formula & space group & theory & volume [Å³/atom] & observed \\
\hline
hexagonal VRbBr$_3$ & No. 194 & PET-OMat-S (machine-learned potential) & 32.5 & volume 29.85 Å³/atom (diffraction) \\